* rhombohedral ordered AlAs0.4P0.6 [R3m], (0001)-plane biaxial strain: +0.75%: PET-MAD-S 1.6+D3(BJ) (machine-learned potential) volume 21 Å³ per atom
* tetragonal WCaO4 [I4_1/a]: HSE06 volume 13 Å³ per atom; vs expt.: volume = 13.04 Å³/atom (298 K, diffraction)
* tetragonal ordered Mg0.4Zn0.6O [I4/mmm], (001)-plane biaxial strain: +3%: r²SCAN volume 10 Å³ per atom
* ScAgAl [Amm2]: PET-OMat-S (machine-learned potential) volume 19 Å³ per atom
* trigonal In8N5P3 [P3m1]: HSE06 volume 19 Å³ per atom
* orthorhombic TiZr2TaN4 [Pmm2]: PBEsol volume 11 Å³ per atom
* rhombohedral ZnCd4STe4 [R3m], (11-20)-plane biaxial strain: -1%: PET-MAD-S 1.6 (machine-learned potential) volume 31 Å³ per atom
* tetragonal B3As2Sb [I-4m2], (001)-plane biaxial strain: -1%: WC volume 15 Å³ per atom
* Mg2Cd4ZnSe7 [R3m]: r²SCAN volume 27 Å³ per atom
* rhombohedral CuLaSi2 [R-3m]: PBEsol volume 18 Å³ per atom
* scheelite HfGeO4: AM05 volume 10 Å³ per atom; vs expt.: volume = 10.34 Å³/atom (diffraction)
* orthorhombic GaInPdRu [Pmmm]: PET-OMAD-S (machine-learned potential) volume 15 Å³ per atom